DFT results

When Cu3Na2Ge4O12 (P-1) is calculated with r²SCAN, the volume magnetization μ_0M is 0.045 T.

When RuLiNaF6 (C2/c) is calculated with r²SCAN, the volume magnetization μ_0M is 0.21 T.

When In2IrLi (Fm-3m) is measured, the volume is 16.88 Å³/atom (diffraction). We ran r²SCAN on In2IrLi (Fm-3m) and found that its cell volume per atom is 17.0 A^3/atom.

We ran r²SCAN+rVV10 on C24H34N2O2Si2 (P-1) and found that its enthalpy of formation is -0.19 eV/atom.

When Ga2CuSe4 (I-42m) is calculated with r²SCAN, the enthalpy of formation is -0.55 eV/atom.

We ran r²SCAN on Cu2Ni (C2/m) and found that its Ni 3d projected DOS at the Fermi level (states/eV per Ni atom) is 0.95 and its Cu 3d projected DOS at the Fermi level (states/eV per Cu atom) is 0.11.

When Co7H4P6O24 (P-1) is calculated with HSE06, the calculated E_gap is 4.51 eV.

We ran r²SCAN on GaCaN (P4/nmm) and found that its interband imaginary permittivity ε″ at 0.5 eV is 0.49, its interband imaginary permittivity ε″ at 0.75 eV is 9.2, its interband imaginary permittivity ε″ at 1 eV is 12, its interband imaginary permittivity ε″ at 1.25 eV is 12, its interband imaginary permittivity ε″ at 1.5 eV is 5.2 and its interband imaginary permittivity ε″ at 2 eV is 3.9.